{"compound": "Bi2S3", "space_group": "R-3m", "method": "r2SCAN+rVV10", "ρ_calc [g/cm^3]": 6.52, "decomposition energy (negative if stable) [meV per atom]": 33, "E_coh per atom [eV per atom]": 3.29, "expt.": "Bi2S3 (Pnma): cohesive energy 1393.7 kJ/mol (298 K, enthalpy of atomisation at 298.15 K); Bi2S3 (orthorhombic, Pnma): density 6.78 g/cm³ (298 K)"}
{"compound": "orthorhombic LaNb2O6", "space_group": "Pnma, No. 62", "method": "r2SCAN meta-GGA", "rigidity modulus [GPa]": 79, "elastic modulus [GPa]": 205}
{"compound": "löllingite (FeAs2)", "method": "r2SCAN meta-GGA", "V/N [Å3/atom]": 15.2, "expt.": "volume 15.23 Å³/atom (diffraction)"}
{"compound": "hexagonal Nb4P3N", "space_group": "P63/mmc, No. 194", "method": "r2SCAN+rVV10", "V/N [Å3/atom]": 14.7}
{"compound": "MgSbTe", "space_group": "P4/mmm", "method": "r2SCAN+rVV10", "V/N [Å3/atom]": 30.7}
{"compound": "Cu2Ta4O11", "space_group": "C2/c", "method": "r2SCAN meta-GGA", "magnetization M [μB per atom]": 0.00}
{"compound": "CaMnO3", "space_group": "Pnma", "method": "r2SCAN+U", "maximum altermagnetic spin splitting [eV]": 0.16, "average altermagnetic spin splitting [eV]": 0.021, "energy by which the lowest altermagnetic ordering is favored over its best non-AM competitor [meV per magnetic atom]": 0.5}
{"compound": "I-Cu2WS4", "space_group": "I-42m", "method": "r2SCAN meta-GGA", "relative mass taken up as O2 in the first step [%]": 10.9}
{"compound": "cubic Co3Zn", "space_group": "Fm-3m, No. 225", "system": "(2 1 0) surface plane", "method": "r2SCAN meta-GGA", "surface energy γ [J/m²]": 2.26}
{"compound": "tetragonal Ti2VSiP5", "space_group": "P4/nmm, No. 129", "method": "r2SCAN+rVV10", "magnetization M [μB per atom]": 0.00}
{"compound": "tetragonal BaTa5Ni3", "space_group": "P4/nmm, No. 129", "method": "r2SCAN meta-GGA", "ΔE_f [eV per atom]": 0.00}
{"compound": "Ca4MgAgSi2", "space_group": "I4/mcm", "method": "r2SCAN meta-GGA", "V/N [Å3/atom]": 24.3}